First-principles data

Calculations on orthorhombic GeNbSiTi (space group Pmmm, no. 47) with rev-vdW-DF2 (remark: doubtful: it includes the strain energy of another functional's geometry) yield a formation enthalpy of -0.38 eV per atom. Calculations on hexagonal Co3Cu5Ru2 (space group P-6m2, no. 187) (+2% biaxial strain parallel to (10-10)) with PET-OMat-S (machine-learned potential) yield a strain energy of 8.644 meV per atom and an average of the two in-plane principal stresses (tension taken as positive) of 5.543 GPa. Calculations on orthorhombic CoNiPt (space group Imm2, no. 44) (+1% biaxial strain parallel to (001)) with MACE-MPA-0 (machine-learned potential) yield a strain energy of 3.048 meV per atom and an average of the two in-plane principal stresses (tension taken as positive) of 3.790 GPa. Calculations on tetragonal Au4Cr (space group I4/m, no. 87) ((001)-layered antiferromagnetic order) with GGA-PBEsol (remark: doubtful: it includes the strain energy of another functional's geometry) yield an energy relative to the FM-initialized state of -123.1 meV per Cr atom. Calculations on In2GaPAs2 (space group Imm2) with MACE-MPA-0 (machine-learned potential) yield a formation enthalpy of -0.27 eV per atom. With PET-OMAD-S (machine-learned potential), we obtain for tetragonal FO2Ta (space group P4/mmm, no. 123) (uniaxial strain ε = +1.5% along [110]) a strain energy of 2.132 meV per atom and a uniaxial tensile stress (negative in compression) of 3.086 GPa. With GGA-PBE, we obtain for cubic FeSi (space group P2_13, no. 198) (at the lattice parameters of RuSi) a C44 of 80.30 GPa, a largest local spin magnetic moment μ_spin of 1.190 μ_B, an isotropic Poisson ratio (VRH) of 0.132, a polycrystalline P-wave velocity of 5.243 km/s, a v_t (polycrystal) of 3.414 km/s and a Debye temperature derived from elastic moduli of 470.7 K. When unstrained FeSi (P213) is measured, the C44 is 125.2 GPa (single crystal, 300 K) and the Debye temperature is 680 K (single crystal, from elastic constants, from measured low-temperature elastic constants). Calculations on β-SnSe (space group Cmcm) with rev-vdW-DF2 yield a ρ of 6.129 g/cm^3, an average nearest-neighbour interatomic distance of 2.741 Å, a length of lattice vector a of 4.263 Å, a unit cell dimension b of 11.76 Å, a c lattice constant of 4.274 Å and a mean distance between the tin site and the 5 closest atoms of 2.968 Å. Experimentally, SnSe (Pnma) has a density of 6.18 g/cm³ (theoretical (fully dense) density). With GGA-PBE, we obtain for rhombohedral Co3Li4MnO8 (space group R-3m, no. 166) (-3% biaxial strain parallel to (0001)) a V/N of 8.0 A^3/atom. Calculations on a freestanding sheet of BiSbTe3 with HSE06@PBE yield a calculated lowest direct bandgap of 0.786 eV. Calculations on monoclinic La4O9Y2 (space group C2/m, no. 12) (-0.8% biaxial strain parallel to (001)) with GGA-PBE yield a length of lattice vector a of 13.79 Å, a unit cell dimension b of 3.834 Å, a c lattice constant of 9.125 Å, a ρ of 6.194 g/cm^3, an average nearest-neighbour interatomic distance of 2.331 Å and a shortest La nearest-neighbour distance of 2.342 Å. With optB88-vdW, we obtain for CsFe2SiAs (space group I4mm) (spins alternating (100) planes) a magnetic moment per atom of 0.00 Bohr magnetons per atom. Calculations on cubic AgBr6K2W (space group Fm-3m, no. 225) with GGA-PBEsol yield a V/N of 29.5 A^3/atom. Calculations on trigonal CdS6Zn5 (space group P3m1, no. 156) with HSE yield a calculated lowest direct bandgap of 2.901 eV. With PBE+D3(BJ), we obtain for LiBiO2 (space group P4mm) (+1.5% biaxial strain in the (100) plane) a c lattice constant of 3.605 Å, a ρ of 7.383 g/cm^3, an average nearest-neighbour interatomic distance of 2.045 Å, a shortest Li nearest-neighbour distance of 1.966 Å, a largest Li–ligand distance in the first coordination shell of 2.011 Å and an out-of-plane strain ε_⊥ for the (100) orientation of -1.805 %. With GGA-PBE, we obtain for a sheet of Ga2SeS (+4.5% biaxial strain in its plane) a strain energy of 30.60 meV per atom and a mean in-plane 2D stress (positive = tensile) of 3.337 N/m.